Simulation summary

formula  symmetry  case  theory  result  experiment
alpha-Ti  P6_3/mmc, #194  external pressure of 5 GPa  LDA  volume 15.6 Å³ per atom  Ti (P63/mmc) at ambient pressure: volume = 17.66 Å³/atom (diffraction)
AlCuTi  I4mm, #107  -  r2SCAN  resistivity times mean free path, ρλ (mean over directions) 12.43 10⁻¹⁶ Ω m²; resistivity times mean free path, ρλ (in the basal plane) 14.11 10⁻¹⁶ Ω m²; resistivity times mean free path, ρλ (along c) 10.04 10⁻¹⁶ Ω m²; Poisson's ratio (Hill average) 0.277; longitudinal speed of sound in a polycrystal 6.504 km/s; transverse speed of sound in a polycrystal 3.613 km/s  -
2H-CuGaO2  P6_3/mmc, #194  -  rev-vdW-DF2  mean electron mass 0.45 electron masses  -
B2 AlCo  Pm-3m, #221  -  vdW-DF  density of states within about 0.2 eV of the Fermi level 0.478 states/eV per atom; mean Fermi velocity 2.818 10⁵ m/s  -
AlB2N3  Cmc2_1, #36  -  PBEsol  Vickers hardness (empirical estimate) 32.89 GPa; longitudinal speed of sound in a polycrystal 13.09 km/s; transverse speed of sound in a polycrystal 7.897 km/s; elastic Debye temperature 1347 K  -
CuAu-I AlAs2Ga  -  -  PBEsol  hole mass (harmonic mean over directions) 0.161 m_e; shear modulus (Hill average) 41.09 GPa; Young's modulus (Hill average) 103.3 GPa; Poisson's ratio (Hill average) 0.257; Vickers hardness (empirical estimate) 6.205 GPa  -
PtSi  Pmma, #51  -  PBE  volume 14.9 Å³ per atom  PtSi (Pnma): volume = 14.95 Å³/atom (diffraction)
AlB2-type B2Y  -  -  BLYP  density of states within about 0.2 eV of the Fermi level 0.323 states/eV per atom; mean Fermi velocity 5.889 10⁵ m/s; Drude plasma energy (mean over directions) 4.980 eV; Drude plasma energy (in the basal plane) 5.131 eV; Drude plasma energy (along c) 4.663 eV; resistivity times mean free path, ρλ (mean over directions) 12.22 10⁻¹⁶ Ω m²  -
N4NbTi3  Cmmm, #65  at the lattice parameters of HfTi3N4  PBEsol  mean distance to the nearest neighbour 2.128 Å; mean distance from the Nb site to its 6 nearest neighbours 2.181 Å  -
RhRu3  P-6m2, #187  -  PET-OMat-S (machine-learned potential)  bulk modulus 282 GPa  -
O2Os  P4_2/mnm, #136  -  PBEsol  volume 10.6 Å³ per atom  volume = 10.75 Å³/atom (diffraction)
CdCl2-type Br2Cd  R-3m, #166  (0001) in-plane biaxial strain of -1.2%  rev-vdW-DF2  strain normal to the (0001) plane 1.011 %  -
Al2C2TiW3  P3m1, #156  -  r2SCAN  energy of formation -0.27 eV per atom  -
rock-salt NaCl  Fm-3m  -0.75% biaxial strain in the (001) plane  optB88-vdW  lowest optical phonon at the zone centre (negative if imaginary) 172.1 cm⁻¹  -
AlSb  -  (110) in-plane biaxial strain of -1.5%  PBEsol  density 4.322 g/cm³; mean distance to the nearest neighbour 2.640 Å; shortest distance from Al to its first shell of neighbours 2.640 Å; longest distance from Al to its first shell of neighbours 2.656 Å; strain normal to the (110) plane 1.026 %  unstrained AlSb (cubic, F-43m): density = 4.26 g/cm³ (298 K)
zinc-blende BP  F-43m  -1.2% uniaxial strain along [111]  GFN1-xTB (tight binding)  energy relative to the unstrained cell 1.958 meV/atom; uniaxial stress, positive in tension -4.412 GPa  -